Simulation summary

SnSi$_{3}$C$_{4}$ (space group P3m1, #156), +3% biaxial strain in the (0001) plane
functional: GFN1-xTB (tight binding)
calculated E$_{g}$^dir: 2.682 eV

SnGe$_{4}$SeTe$_{4}$ (space group R3m, #160), +0.75% uniaxial strain along [0001]
functional: DFT (PBE)
calculated E$_{g}$^dir: 0.508 eV

h-BN, -0.8% uniaxial strain along [0001]
functional: PBE0@PBE
calculated E$_{g}$^dir: 5.479 eV
measured: BN (hexagonal (layered), P63/mmc): smallest direct gap 6.42 eV (film, 300 K, photocurrent excitation spectroscopy)

PbAg$_{2}$SbI (space group P3m1, #156), on the lattice of Ag2PbAsI
functional: HSE06@PBE
calculated E$_{g}$^dir: 1.194 eV

Zr$_{2}$S$_{3}$Se, isolated sheet
functional: HSE06 hybrid DFT
calculated E$_{g}$^dir: 1.558 eV

Al$_{3}$YLa$_{2}$O$_{9}$ (space group P-3m1, #164), +0.8% uniaxial strain along [11-20]
functional: PBE0@PBE
calculated E$_{g}$^dir: 5.932 eV

Sn2GeSiO8 (space group Pm), +1.5% biaxial strain in the (001) plane, other dimensions held
functional: PBE+D3(BJ)
calculated E$_{g}$^dir: 0.746 eV

Ti$_{2}$La$_{3}$N$_{3}$O$_{4}$ (space group I-4m2, #119)
functional: DFT (PBE)
calculated E$_{g}$^dir: 1.040 eV

Al$_{3}$InAs$_{4}$ (space group Cm, #8)
functional: revTPSS
calculated E$_{g}$^dir: 1.481 eV

pyrochlore Pb2Ta2O7 (space group Fd-3m), at 3 GPa
functional: r2SCAN meta-GGA
calculated E$_{g}$^dir: 1.843 eV

CuPt-ordered AlGaAs$_{2}$
functional: DFT-LDA
calculated E$_{g}$^dir: 0.868 eV

MgGeN$_{2}$ (space group P3m1, #156), at 8 GPa
functional: HSE06@PBE
calculated E$_{g}$^dir: 1.794 eV
measured: MgGeN2 (Pna21): band gap 4.28 eV (film, optical transmittance)

PtH$_{4}$ (space group I4$_{1}$md, #109), +1% biaxial strain in the (001) plane
functional: HSE06@PBE
calculated E$_{g}$^dir: 3.643 eV

NbTaK$_{2}$O$_{6}$ (space group Fm-3m, #225), at 7.5 GPa
functional: r2SCAN meta-GGA
calculated E$_{g}$^dir: 2.236 eV

InTe (space group P6$_{3}$/mmc, #194), -3.6% biaxial strain in the (0001) plane, other dimensions held
functional: HSE06@PBE
calculated E$_{g}$^dir: 1.461 eV
measured: InTe (P63/mmc): band gap 1.8 eV (film, 2 layers, scanning tunnelling spectroscopy)

Ga$_{6}$AlScO$_{12}$ (space group P1, #1), +1.5% biaxial strain in the (001) plane
functional: r2SCAN meta-GGA
calculated E$_{g}$^dir: 3.075 eV